HSE06 run on Mg3B2N4 (space group Ccce, orthorhombic) finished: cell volume per atom = 14.6 Å³ per atom
r2SCAN+rVV10 run on CsTa9Mo6N18 (space group P-62m, hexagonal) finished: cell volume per atom = 12.2 Å³ per atom
r2SCANh run on ZrTa7V7WO40 (space group P1, triclinic) finished: cell volume per atom = 16.2 Å³ per atom
r2SCAN+rVV10 run on Cs2ZnSnSe4 (space group P2/c, monoclinic) finished: cell volume per atom = 34.6 Å³ per atom
r²SCAN run on MnFeCo2Ni2GaGe (space group P-4m2, tetragonal) finished: cell volume per atom = 11.9 Å³ per atom
r²SCAN run on CsCaPO4 (space group I-4) finished: cell volume per atom = 20.8 Å³ per atom
r2SCAN+U run on Mg3IrW4O16 (space group P2/c, monoclinic) finished: cell volume per atom = 10.9 Å³ per atom
r2SCAN+U run on NiTa2O6 (space group P321, trigonal) finished: cell volume per atom = 11.0 Å³ per atom; vs lab value: NiTa2O6 (P42/mnm): volume = 11.33 Å³/atom (diffraction)
r²SCAN run on Mn2Au3 (space group P4_132, cubic) finished: cell volume per atom = 16.5 Å³ per atom
r²SCAN run on Fe6Sn23 (space group Fm-3m, cubic) finished: cell volume per atom = 23.0 Å³ per atom
r2SCAN+rVV10 run on AuP5O13 (space group Cc, monoclinic) finished: cell volume per atom = 12.8 Å³ per atom
r²SCAN run on CoNiGe2 (space group Pmn21) finished: cell volume per atom = 13.1 Å³ per atom
PBEsol run on Ca3Hf6N8 (space group P-3m1, trigonal) finished: cell volume per atom = 13.1 Å³ per atom
vdW-DF3-opt2 run on As4P7 (space group C2/c, monoclinic) finished: cell volume per atom = 23.1 Å³ per atom
r²SCAN run on LiLa4Zn3 (space group I4/mmm, tetragonal) finished: cell volume per atom = 27.0 Å³ per atom
r2SCAN+rVV10 run on Pb3Y8Bi5Te24 (space group Cm, monoclinic) finished: cell volume per atom = 34.6 Å³ per atom